Computed values

2H-tungsten disulphide was studied in rev-vdW-DF2, where its cell volume per atom equals 18.0 A^3/atom. Experimentally, it has a volume of 17.68 Å³/atom (diffraction). Li7P (Fm-3m, No. 225) was studied in PET-MAD-S 1.6 (machine-learned potential), where its cell volume per atom equals 16.9 A^3/atom. AlZn2AuTe4 (I-42m, No. 121) was studied in PET-OMat-S (machine-learned potential), where its bulk elastic modulus equals 45 GPa. Within vdW-DF3-opt2, AlHgSCl (P3m1, No. 156) is found to have a cell volume per atom of 26.2 A^3/atom. Within HSE, chalcopyrite AgAlS2 (I-42d) (+2.4% biaxial strain in the (110) plane) is found to have a calculated smallest valence-to-conduction band gap at the same k-point of 3.086 eV, a strain energy of 8.062 meV per atom and a direction-averaged in-plane stress σip (positive for tension) of 2.502 GPa. As measured, unstrained AgAlS2 (I-42d) has a band gap of 3.13 eV (single crystal, room-temperature gap). Within GGA-PBEsol, indium vanadate (Cmcm, No. 63) (-1.5% biaxial strain in the (100) plane) is found to have a calculated smallest valence-to-conduction band gap at the same k-point of 3.117 eV. Within SevenNet-l3i5 (machine-learned potential), Ir6CoFe2 (P-31m, No. 162) is found to have a cell volume per atom of 13.5 A^3/atom. Within LDA, molybdenum(VI) oxide-II is found to have a calculated bandgap of 1.94 eV. In experiments on MoO3 (Pnma), the optical gap is 3.0 eV (optical absorption). Mg2Y3Sc (P4/mmm) was studied in r²SCAN, where its heat of formation equals -0.06 eV atom⁻¹. Within PET-OMAD-S+D3(BJ) (machine-learned potential), LiYSe2 (P-3m1) is found to have a cell volume per atom of 21.2 A^3/atom. MoNbTa4C3 (P3m1, No. 156) was studied in GGA-PBEsol (remark: doubtful: the k-mesh, or the interpolation on it, may be too coarse), where its average DOS within approximately ±0.2 eV of the Fermi level equals 0.325 states/eV per atom. Mg2NBr (R-3m, No. 166) was studied in GLLB-SC, where its electron band mass equals 0.25 m_0. Within HSE, Al2Co3B2 (Cmmm, No. 65) is found to have a calculated bandgap of 0.00 eV. InCdSbTe (R3m, No. 160) was studied in PET-OMat-S (machine-learned potential), where its heat of formation equals -0.27 eV atom⁻¹. SrZrAs2O8 (C2/m) (at 4 GPa) was studied in r²SCAN (remark: without LO-TO splitting), where its highest-frequency Γ mode without LO–TO splitting equals 953 1/cm. Within GGA-PBEsol, SnSb2As (Pmm2, No. 25) (remark: doubtful: the cell and its end members may not have kept one structure) is found to have a ΔE_mix vs. Pmm2 SnSb3 and Pmm2 SnAs3 of 12.75 meV per atom.